DFT results

With MACE-MPA-0 (machine-learned potential), we obtain for 1T-PtSe2 (remark: doubtful: it includes the strain energy of another functional's geometry) an energy of formation of -0.35 eV per atom.
Calculations on HfTiO4 (Pmn21) with MACE-MPA-0 (machine-learned potential) yield an energy of formation of -3.41 eV per atom. When HfTiO4 (orthorhombic alpha-PbO2 type, disordered, Pbcn) is measured, the formation enthalpy is -2034 kJ/mol (powder, 298 K, oxide-melt solution calorimetry with tabulated oxide enthalpies).